Calculated properties

| crystal | space group | method | lattice constant a [Å] | lattice constant c [Å] | density [g/cm³] | mean distance to the nearest neighbour [Å] | shortest distance from Y to its first shell of neighbours [Å] | longest distance from Y to its first shell of neighbours [Å] | expt. |
|---|---|---|---|---|---|---|---|---|---|
| hexagonal intermetallic YGa2 | P6/mmm | DFT-PBEsol | 4.160 | 4.046 | 6.253 | 2.648 | 3.140 | 3.140 | a = 4.211, c = 4.112 Å (diffraction) |